compound & space group & case & theory & remark & result & lab value \\
\hline
monoclinic Pt$_3$NiSi$_4$ & Pm, #6 & - & DFT (PBEsol) & - & formation energy -0.70 eV/atom & - \\
rhombohedral bismuth sodium titanate & R3, #146 & - & DFT (PBEsol) & doubtful & electron effective mass 1.61 m_e & - \\
trigonal ordered In$_{0.5}$Ga$_{0.5}$N & P3m1, #156 & - & DFT (r2SCAN) & - & volume 13.4 Å³/atom & - \\
cubic CsO$_4$Cl & F$\bar{4}$3m, #216 & under uniaxial strain of -0.5% in the [110] direction & DFT (r2SCAN) & - & computed band gap 6.33 eV & - \\
cubic LiRuGa$_2$ & Fm$\bar{3}$m, #225 & - & PBEsol+SOC & - & density of states within about 0.2 eV of the Fermi level 0.409 states/eV per atom; mean Fermi velocity 7.063 10⁵ m/s & - \\
cubic magnesium germanide & - & - & DFT (PBE) & - & density 3.051 g/cm³; mean distance to the nearest neighbour 2.778 Å; lattice constant a 6.414 Å; mean distance from the Ge site to its 8 nearest neighbours 2.778 Å & density 3.09 g/cm³ (cubic), a = 6.36 Å (CaF2 type, X-ray powder diffraction) \\
orthorhombic BiSbS$_3$ & Immm, #71 & - & rev-vdW-DF2 & doubtful: it relaxed to a cell whose proportions differ from the given one's by over 8% & computed band gap 0.00 eV & - \\
Zn3CTe & Pmmm & at 4 GPa & PBEsol+SOC & - & density of states within about 0.2 eV of the Fermi level 0.207 states/eV per atom & - \\
orthorhombic TiGeO$_4$ & Cmmm, #65 & (100) plane strained biaxially by -2% & DFT (PBE) & - & lattice constant a 6.529 Å; lattice constant b 6.375 Å; lattice constant c 2.862 Å; density 5.144 g/cm³; mean distance to the nearest neighbour 1.907 Å; shortest distance from Ti to its first shell of neighbours 1.935 Å & - \\
monoclinic ordered Mg$_{0.25}$Zn$_{0.75}$O & Pm, #6 & - & mBJ & - & computed smallest direct gap 3.087 eV & Mg0.25Zn0.75O (alloy, wurtzite, P63mc): band gap 3.8 eV (film, 300 K, optical absorption) \\
orthorhombic PdNi$_3$ & Cmmm, #65 & - & DFT (PBEsol) & - & magnetic moment 0.57 μB/atom & Ni0.75Pd0.25 (alloy, Fm-3m): saturation moment per atom 0.59 μB \\
monoclinic Al$_6$AsP$_2$Sb$_3$ & Cm, #8 & - & DFT (PBE) & - & shortest distance from P to its first shell of neighbours 2.396 Å; longest distance from P to its first shell of neighbours 2.482 Å & - \\
rhombohedral Pb$_3$HgMgTe$_5$ & R3m, #160 & 4 GPa & rSCAN & - & volume 29.6 Å³/atom & - \\
InAlO3 & Cm & -0.75% uniaxial strain along [001] & DFT (PBE) & - & lattice constant a 12.20 Å; lattice constant b 3.131 Å; lattice constant c 6.421 Å; density 5.367 g/cm³; mean distance to the nearest neighbour 1.916 Å; shortest distance from Al to its first shell of neighbours 1.815 Å & - \\
romarchite (stannous oxide) & - & +1.5% equibiaxial strain in (001), other strain components zero & r²SCAN+rVV10 & - & computed smallest direct gap 2.222 eV & unstrained SnO (P4/nmm): smallest direct gap 2.5 eV \\
Nb & Im-3m & - & DFT-LDA & - & volume 17.1 Å³/atom & volume 18.07 Å³/atom (diffraction) \\
In3Sb3P4As2 & Cm & - & PET-OMAD-S (machine-learned potential) & - & lowest optical phonon at the zone centre (negative if imaginary) 20.86 cm⁻¹ & - \\
chromium orthovanadate-III & - & - & MACE-MPA-0 (machine-learned potential) & - & volume 12.4 Å³/atom & volume 11.38 Å³/atom (diffraction) \\
monoclinic Y$_3$Sc$_2$In$_3$N$_8$ & Pm, #6 & under uniaxial strain of -1.5% in the [010] direction & HSEsol & - & computed smallest direct gap 2.363 eV & - \\
Mo2SSe2Te & Pm & -3% uniaxial strain along [010] & DFT-LDA & - & computed band gap 0.64 eV & - \\
hexagonal ordered W$_{0.25}$Mo$_{0.75}$Se$_2$ & P$\bar{6}$m2, #187 & (0001) plane strained biaxially by +0.5% & rev-vdW-DF2 & - & energy relative to the unstrained cell 0.595 meV/atom; mean in-plane stress, positive in tension 1.050 GPa & - \\
cubic Ta$_2$ReRu & Fm$\bar{3}$m, #225 & - & vdW-DF-C09 & - & lowest optical phonon at the zone centre (negative if imaginary) 159.2 cm⁻¹ & - \\
tetragonal barium pernitride & I4/mmm, #139 & - & DFT (r2SCAN) & without LO-TO splitting & highest zone-center phonon 1606 cm-1 & - \\
tetragonal PbZnO$_2$ & P4mm, #99 & - & HSE03 & - & computed smallest direct gap 3.005 eV & - \\